First-principles data

hybrid DFT (HSE06) gives monoclinic ordered In0.25Al0.75N [Pm] (at the lattice parameters of GaAl3N4) a theoretical energy band gap of 3.9 eV.

DFT (PBEsol) predicts that BaPb3O4 [I4mm] has a min. optical phonon freq. at Γ (imag. as negative) of 57.30 1/cm, an average high-frequency dielectric constant of 6.202, a polarization-averaged long-wavelength refractive index of 2.490 and a birefringence (n_e − n_o) of -0.201.

DFT (PBEsol) gives Pb3Zn3Se5Te [P3m1] (remark: without LO-TO splitting) a top zone-centre optical mode of 207 1/cm.

DFT-LDA gives hexagonal Cu1 P1 Zn1 [P-62m] a volume of 13 Å³/atom.

DFT-LDA gives hcp Pd a mean density of states in a window of roughly ±0.2 eV centred on E_F of 2.274 states/eV per atom and a mean magnitude of the group velocity on the Fermi surface of 2.633 10⁵ m/s.

r²SCAN+SOC predicts that orthorhombic Ga1 Pt1 Sr1 Zn2 [Imm2] has a volume of 20 Å³/atom.

DD-r²SCANH gives zinc-blende MgSe ((001) biaxial strain, ε = +1.6%) a theoretical minimum direct energy gap of 4.352 eV. In the lab, unstrained MgSe (zinc blende, F-43m) shows a band gap of 4.05 eV (300 K).

r²SCAN+rVV10 gives monoclinic ordered Hf0.5Ti0.5S2 [C2/c] a theoretical energy band gap of 0.6 eV.

DFT (PBEsol) predicts that cubic Pd1 Pt1 Si1 [F-43m] (remark: without LO-TO splitting) has a top zone-centre optical mode of 333 1/cm.

DFT (r2SCAN) predicts that orthorhombic ordered Sn1.5Si1.5Pb [Amm2] has a volume of 30 Å³/atom.

hybrid DFT (HSE06) gives tetragonal Cu1 Ni1 Zr1 [I4mm] a min. optical phonon freq. at Γ (imag. as negative) of 151.3 1/cm.

DFT (PBEsol) predicts that wurtzite InP [P63mc] (+1.5% axial strain along [1-100] at fixed cross-section) (remark: without LO-TO splitting) has a top zone-centre optical mode of 321 1/cm. Experimentally, unstrained InP (zinc blende (B3), F-43m) has a highest zone-centre phonon of 306.9 cm⁻¹ (confocal micro-Raman).